Computed values

Mg2La3In (P4/mmm) by PBEsol => cell volume per atom 30 A^3/atom
Co3NiB4 (Pm) by optPBE-vdW => cell volume per atom 8 A^3/atom
ZnAuAg3 (Cm) by PBEsol => cell volume per atom 16 A^3/atom
Sc2Ag2C (R-3m) by r2SCAN => cell volume per atom 17 A^3/atom
Ba4Sr2AlGaO2 (I4/mmm) by HSE06 => cell volume per atom 31 A^3/atom
scandium(III) telluride (C2/c) by PBEsol => cell volume per atom 29 A^3/atom [experiment: Sc2Te3 (Fddd): volume 29.41 Å³/atom (298 K, diffraction)]
L12 AuCu3 (Pm-3m) by HISS => cell volume per atom 13 A^3/atom [experiment: volume 13.08 Å³/atom (diffraction)]
Y2Ag2S2TeSe (P1) by MS0 => cell volume per atom 24 A^3/atom